Calculated properties

rVV10 gives orthorhombic Pd3Mo2 (space group #63) (remark: doubtful: the average over energy may be far from the value at the Fermi level itself, and can even change the other way) a mean density of states in a window of roughly ±0.4 eV centred on EF of 0.829 states/eV per atom.

SCAN predicts that trigonal SbBP2 (space group #164) has a mean density of states in a window of roughly ±0.2 eV centred on EF of 0.255 states/eV per atom.

PBEsol gives rhombohedral ordered KCl0.5I0.5 (space group #166) a min. optical phonon freq. at Γ (imag. as negative) of 74.31 1/cm.

SevenNet-0 (machine-learned potential) predicts that monoclinic ScInO3 (space group #12) (at p = 2.5 GPa) has a cell volume per atom of 12.8 Å3/atom.

PBE gives ZnSb2TiS6 (space group R3) an electron band mass of 0.72 m₀.

PBE predicts that monoclinic Au3KS2 (space group #12) (in the RbAu3S2 lattice) has a nearest-neighbor distance averaged over all atoms of 2.503 Å and an average distance from the K site to its 12 nearest neighbors of 3.724 Å.

PBE gives a freestanding sheet of ordered Bi2Se0.5S2.5 (remark: doubtful) an IP of 6.44 eV.

PBE gives Y3NbO7 (space group Cmmm) (at 5 GPa) (remark: doubtful) an electron band mass of 0.89 m₀.

PET-OMat-S+D3(BJ) (machine-learned potential) gives trigonal ordered GaSe0.125S0.875 (space group #156) (at p = 0.5 GPa) a cell volume per atom of 21.5 Å3/atom.

WC predicts that a freestanding sheet of C (in-plane εxx = εyy = +0.8%) (remark: doubtful) has a work function φ of 4.36 eV.

GW (G0W0 from PBE) predicts that I-AuBr ((110) plane strained biaxially by +2%) has a computed band gap of 2.49 eV.

Experimentally, NbP (non-centrosymmetric tetragonal, I41md) has a band gap of 0 eV (metallic, no gap). AM05 predicts that cubic NbP (space group #225) has a computed band gap of 0.00 eV.

LDA gives tetragonal ordered Hf0.8Ti0.2N (space group #139) a mean density of states in a window of roughly ±0.2 eV centred on EF of 0.334 states/eV per atom.

PBEsol gives CuIn5Se8 (space group F-43m) a cell volume per atom of 25.0 Å3/atom.

r2SCAN predicts that triclinic ordered Rb0.5K0.5AsF6 (space group #2) (in the CsKAs2F12 lattice) has a computed band gap of 6.21 eV.

PBE0 gives cubic GeTe (remark: doubtful: the step to a band edge, which was taken from another method's bands, may not hold here) a computed min. direct gap of 1.151 eV.